Crystal  Symmetry  System  Functional  Remark  Result  observed
CsHg4As3  P4/mmm, tetragonal  -  DFT-r2SCAN  -  density of states N(E) averaged over approximately E_F ± 0.2 eV 0.325 states/eV per atom  -
Mg3ZnSe4  P-43m, cubic  -  DFT-r2SCAN  -  directional harmonic mean hole mass ⟨1/m_h*⟩⁻¹ 0.489 m0; modulus of rigidity (Hill average) 19.75 GPa; E_VRH 52.71 GPa; C11 68.48 GPa; C12 45.29 GPa  -
NdBi2O4Br  P4/mmm, tetragonal  -  DFT-PBE  doubtful  density of states N(E) averaged over approximately E_F ± 0.2 eV 0.125 states/eV per atom; spin polarisation of the electronic states near the Fermi level 83.51 %  -
In2GaAl5N8  P3m1, trigonal  ε_biax = -0.8% in the (0001) plane  DFT-PBE  -  cell volume per atom 11.9 A^3/atom  -
strontium disilicide (SrSi2)  P6/mmm, hexagonal  -  PET-OMAD-S (machine-learned potential)  -  cell volume per atom 22.1 A^3/atom  SrSi2 (P4332): volume 23.04 Å³/atom (diffraction)
V2TiMoO8  Cmmm, orthorhombic  -  SevenNet-0 (machine-learned potential)  without LO-TO splitting  highest-frequency Γ mode without LO–TO splitting 666 cm^-1  -
Pt5B  I4/mmm, tetragonal  -  PET-OMat-S (machine-learned potential)  -  formation energy per atom -0.03 eV per atom  -
HfGe2SiO8  Pm, monoclinic  biaxially strained by +1.6% in the (001) plane, cell otherwise fixed  DFT-PBEsol  -  calculated band-gap energy 1.60 eV  -